First-principles data

triclinic VZn₂BiO₆ (No. 2); DD-r2SCANH with spin-orbit coupling; calculated band gap: 4.69 eV; vs experiment: band gap 2.4 eV (powder, diffuse reflectance)